First-principles data

| Compound | Space group | Case | experiment | Method | Remark | Volume [Å³/atom] |
|---|---|---|---|---|---|---|
| monoclinic Al8N4AsP3 | Cm, monoclinic | - | - | r2SCAN | - | 14.8 |
| rhombohedral Fe3Zn | R-3m, rhombohedral | - | - | PBEsol | - | 10.9 |
| Sr4CrFeO6 | C2/m | - | - | PBEsol | doubtful | 14.1 |
| tetragonal ordered Mg0.5Zn0.5O | I-42d, tetragonal | +0.75% (001) biaxial strain | - | LDA | - | 11.6 |
| orthorhombic InB3N3P | Amm2, orthorhombic | 6 GPa | - | r2SCAN | - | 12.8 |
| tetragonal Mo2Au | I4/mmm, tetragonal | 20 GPa | - | r2SCAN | - | 15.0 |
| monoclinic Au2HgSiS3Se | Cm, monoclinic | - | - | r2SCAN | - | 23.9 |
| In5AlP3Sb3 | Amm2 | +1.6% uniaxial strain along [010] | - | PBEsol | - | 23.7 |
| SnTe2 | P21/c | - | - | r2SCAN+D3(BJ) | - | 37.1 |
| monoclinic As2SO2 | C2, monoclinic | - | - | HSE06+D3 | - | 20.3 |
| monoclinic YBi2Cu3O6 | C2/m, monoclinic | - | - | PBEsol | - | 16.3 |
| monoclinic Mn3Ga2VO8 | C2/m, monoclinic | - | - | PBE+U | - | 11.4 |
| cubic La3Cu4Ge4 | I-43m, cubic | - | - | PBEsol | - | 19.6 |
| rhombohedral Zr2GaB | R-3m, rhombohedral | +0.5% (11-20) biaxial strain | - | SevenNet-l3i5 (machine-learned potential) | - | 18.0 |
| rhombohedral Al4V3C6 | R-3m, rhombohedral | - | - | r2SCAN | - | 10.2 |
| tetragonal Rb2TiBr5 | P4/mmm, tetragonal | - | - | r2SCAN | - | 36.5 |
| tetragonal Zr2IrNi3Si4 | P-4m2, tetragonal | +0.5% (001) biaxial strain | - | PBEsol | - | 13.9 |
| tetragonal CoPd2Ni9 | I4/mmm, tetragonal | I4/mmm ordering, 67% unlike pairs | - | MACE-MPA-0 (machine-learned potential) | - | 11.8 |
| Pb7HgSe7Te | P3m1 | - | - | PET-OMat-S (machine-learned potential) | - | 37.2 |
| C14H4S12 | P21 | -0.8% uniaxial strain along [100] | unstrained C14H4S12 (P21): volume 16.21 Å³/atom (210 K, diffraction) | r2SCAN+D4 | - | 15.9 |
| orthorhombic Ti3Ru2NiGa2Al | Amm2, orthorhombic | - | - | r2SCAN | - | 14.6 |
| orthorhombic MoN | Pnma, orthorhombic | - | MoN (P63mc): volume 10.01 Å³/atom (diffraction) | SevenNet-0 (machine-learned potential) | - | 10.3 |
| Mg3MoN4 | Pmn21 | +1.5% biaxial strain in the (010) plane | - | r2SCAN | - | 13.0 |
| TiCo | Pm-3m | -1% biaxial strain in the (110) plane | - | BEEF-vdW | - | 13.2 |
| rhombohedral ordered MgSe0.8Te0.2 | R3m, rhombohedral | - | - | GAM | - | 29.0 |
| trigonal Cu7Pd2 | P-31m, trigonal | - | - | PBEsol | - | 12.1 |
| Ti2VSi3 | Amm2 | +0.5% biaxial strain in the (010) plane | - | LDA | - | 13.4 |
| rhombohedral WCo4NiSi9 | R3m, rhombohedral | -3.6% uniaxial strain parallel to [1-100] | - | r2SCAN | - | 12.8 |
| tetragonal MgSc2Sn2 | P4/mbm, tetragonal | - | - | optPBE-vdW | - | 23.6 |
| monoclinic C7H8Cl2O4 | C2, monoclinic | 2 GPa | C7H8Cl2O4 (C2) at ambient pressure: volume 11.42 Å³/atom (100 K, diffraction) | r2SCAN+D3(BJ) | - | 9.9 |
| orthorhombic Cu2ZnGeSe4 | Fmm2, orthorhombic | - | Cu2ZnGeSe4 (I-42m): volume 21.73 Å³/atom (diffraction) | PET-MAD-S 1.6 (machine-learned potential) | - | 21.8 |
| cubic Rb3TaSe4 | I-43m, cubic | - | - | PET-OMat-S (machine-learned potential) | - | 38.0 |